| Crystal | Space group | System | Method | Result | experiment |
|---|---|---|---|---|---|
| wurtzite CdS | - | - | PET-OMAD-S (machine-learned potential) | shear modulus (Hill average) 16.60 GPa; Young's modulus (Hill average) 45.60 GPa; elastic constant C11 83.29 GPa; elastic constant C12 52.24 GPa; elastic constant C13 44.05 GPa; elastic constant C33 94.23 GPa | shear modulus 15 GPa, Young's modulus 45 GPa, C11 90.7 GPa, C12 52.08 GPa (hexagonal, single crystal, 298 K), C13 51 GPa, C33 93.7 GPa (300 K) |
| zinc-blende BP | F-43m | -3% biaxial strain in the (001) plane | GGA-PBEsol | shear modulus (Hill average) 172.6 GPa; Young's modulus (Hill average) 402.5 GPa; energy relative to the unstrained cell 26.91 meV/atom; mean in-plane stress, positive in tension -12.98 GPa; Poisson's ratio (Hill average) 0.166 | unstrained BP (F-43m): shear modulus 136 GPa, Young's modulus 324 GPa, Poisson's ratio 0.19 |